DFT results

ScTi5N6 [C2/m]
functional: r2SCAN
calculated band gap: 0.00 eV

Ge5Te6 [C2/c]
functional: HSE06
calculated band gap: 0.35 eV

Ti2CaSrO6 [Cmcm, orthorhombic]
functional: r2SCAN+rVV10
calculated band gap: 2.50 eV

Ga2GeSe [I-42d, tetragonal]
functional: DD-RSH-CAM with spin-orbit coupling
calculated band gap: 1.31 eV

CdGdCsSe3 [Cmcm, orthorhombic]
functional: HSE06
calculated band gap: 3.07 eV
experiment: band gap = 2.6 eV (single crystal, (010) face)

InSbS2 [R-3m, rhombohedral]
functional: r2SCAN+rVV10
calculated band gap: 0.00 eV

Zr3Cu4Ga4 [Immm]
functional: r2SCAN
calculated band gap: 0.00 eV

inverse perovskite InPr3N
functional: r2SCAN
remark: 4f levels left out
calculated band gap: 0.00 eV

Cd3AgCl8 [C2/m, monoclinic]
functional: HSE06
calculated band gap: 1.02 eV

Al3O7P [R3m, rhombohedral]
functional: an optimally tuned hybrid
calculated band gap: 9.37 eV

InLaS3 [Pnma, orthorhombic]
functional: an optimally tuned hybrid with spin-orbit coupling
calculated band gap: 1.97 eV

ordered UGe1.5Si1.5 [Pmmm, orthorhombic]
functional: r2SCAN
calculated band gap: 0.00 eV

Sr4SiAs4 [P-43n, cubic]
functional: HSE06
calculated band gap: 1.73 eV

Mo3Ni [Pm-3n]
functional: r2SCAN
calculated band gap: 0.00 eV

TaGa2Sr2SbO10 [P-1, triclinic]
functional: r2SCAN
calculated band gap: 3.75 eV

chalcopyrite BeGeP2
functional: HSE06
calculated band gap: 1.59 eV

cation-ordered orthorhombic TiZnN2
functional: G0W0 with spin-orbit coupling
calculated band gap: 3.66 eV

orthorhombic LaScO3 [Pnma]
functional: an optimally tuned hybrid with spin-orbit coupling
calculated band gap: 6.39 eV
experiment: band gap = 6.0 eV (onset of optical conductivity)

As2TeSe2 [C2/m, monoclinic]
functional: HSE06
calculated band gap: 1.00 eV
experiment: As2TeSe2 (amorphous): optical gap = 1.01 eV (optical absorption edge)

Ti2Ge [P-62m, hexagonal]
functional: r2SCAN
calculated band gap: 0.00 eV

CaAg2Te2 [P-3m1]
functional: HSE06
calculated band gap: 1.79 eV

Ga4CdSb4S [R3m, rhombohedral]
functional: HSE06+D3
calculated band gap: 0.87 eV

sodalite-type Mg4P6N12S
functional: HSE06
calculated band gap: 6.35 eV

Mo2WO6 [P21/c, monoclinic]
functional: HSE06
calculated band gap: 0.00 eV